First-principles data

Experimentally, SrMoO4 (I41/a) has a volume of 14.59 Å³/atom (diffraction). DFT (r2SCAN) gives strontium molybdenum oxide (SrMoO4) (I41/amd) a mean atomic volume of 16.8 Å³/atom.
DFT (r2SCAN) gives intermetallic ZrNb5 (P4/mmm) a mean atomic volume of 18.9 Å³/atom.
DFT (r2SCAN) gives LiMgNiSi (F-43m) a mean atomic volume of 12.6 Å³/atom.
r²SCAN+rVV10 gives Cs2TeSeS (Pnma) a mean atomic volume of 36.7 Å³/atom.
r²SCAN+U gives strontium nickel iridium oxide (Sr2NiIrO6) (C2/m) a mean atomic volume of 12.2 Å³/atom.
r²SCAN+rVV10 gives intermetallic BaCuSn2 (Cmcm) a mean atomic volume of 26.9 Å³/atom.
DFT (r2SCAN) gives intermetallic Ba4PtGa2 (P-3m1) a mean atomic volume of 42.3 Å³/atom.
When LiBeSb (P63mc) is measured, the volume is 16.78 Å³/atom (diffraction). hybrid DFT (HSE06) gives lithium beryllium antimonide (LiBeSb) (P63mc) a mean atomic volume of 16.7 Å³/atom.
DFT (r2SCAN) predicts that intermetallic SrAg4Cd2 (P42/mnm) has a mean atomic volume of 22.0 Å³/atom.
DFT (PBEsol) gives actinium fluoride (AcF3) (Pmmn) a mean atomic volume of 13.4 Å³/atom.
DFT (r2SCAN) predicts that titanium tantalum sulfide (TiTaS2) (P-6m2) has a mean atomic volume of 15.1 Å³/atom.
r²SCAN+rVV10 predicts that Ti2O3(OH)2·2H2O (Cm) has a mean atomic volume of 8.7 Å³/atom.
DFT (r2SCAN) gives lithium palladium telluride (Li2PdTe) (Fm-3m) a mean atomic volume of 16.5 Å³/atom.
DFT (r2SCAN) gives K2Bi2Ta2WO12 (Aea2) a mean atomic volume of 13.5 Å³/atom.
DFT (r2SCAN) predicts that strontium chromium molybdenum oxide (Sr2CrMoO6) (Fm-3m) has a mean atomic volume of 11.9 Å³/atom.
Experimentally, RbLaO2 (R-3m) has a volume of 19.82 Å³/atom (diffraction). hybrid DFT (HSE06) predicts that rubidium lanthanum oxide (RbLaO2) (R-3m) has a mean atomic volume of 19.7 Å³/atom.
DFT (PBEsol) predicts that KCu4As2 (R-3m) has a mean atomic volume of 17.5 Å³/atom.
hybrid DFT (HSE06) gives rock-salt MgSe (Fm-3m) a mean atomic volume of 20.4 Å³/atom.
DFT (PBEsol) predicts that Li4(BH4)Cl3 (Cc) has a mean atomic volume of 13.9 Å³/atom.
DFT (r2SCAN) predicts that monoclinic NbAlO4 has a mean atomic volume of 11.8 Å³/atom.
DFT (r2SCAN) gives Mg2Ir5CuB2 (P4/mbm) a mean atomic volume of 12.7 Å³/atom.
DFT (r2SCAN) predicts that Zr3AsSe3 (Cm) has a mean atomic volume of 23.1 Å³/atom.
Experimentally, Ti4O7 (P-1) has a volume of 10.60 Å³/atom (diffraction). r²SCAN+rVV10 gives Ti4O7 (C2/m) a mean atomic volume of 10.8 Å³/atom.
DFT (r2SCAN) predicts that intermetallic SrTl2Bi (P4mm) has a mean atomic volume of 32.9 Å³/atom.
r²SCAN+rVV10 predicts that barium thallium nitride (Ba2TlN) (Cmcm) has a mean atomic volume of 29.5 Å³/atom.
DFT (r2SCAN) predicts that molybdenum gallium germanide (MoGaGe) (I4mm) has a mean atomic volume of 15.1 Å³/atom.
DFT (r2SCAN) predicts that RbSeO2F (Pna21) (no spin) has a mean atomic volume of 18.3 Å³/atom.
In the lab, BaN2 (C2/c) shows a volume of 18.39 Å³/atom (295 K, diffraction). r²SCAN+rVV10 predicts that BaN2 (I4/mmm) has a mean atomic volume of 18.3 Å³/atom.
In experiments on KNaZnO2 (P21/c), the volume is 15.13 Å³/atom (diffraction). DFT (r2SCAN) predicts that potassium sodium zinc oxide (KNaZnO2) (C2/m) has a mean atomic volume of 14.8 Å³/atom.
DFT (r2SCAN) gives beryllium lead arsenide (Be4PbAs3) (P4/mmm) a mean atomic volume of 16.8 Å³/atom.
DFT (r2SCAN) gives lithium bismuth telluride (LiBiTe2) (Fdd2) a mean atomic volume of 30.8 Å³/atom.
r²SCAN+rVV10 predicts that ZnThN2 (R-3m) has a mean atomic volume of 18.1 Å³/atom.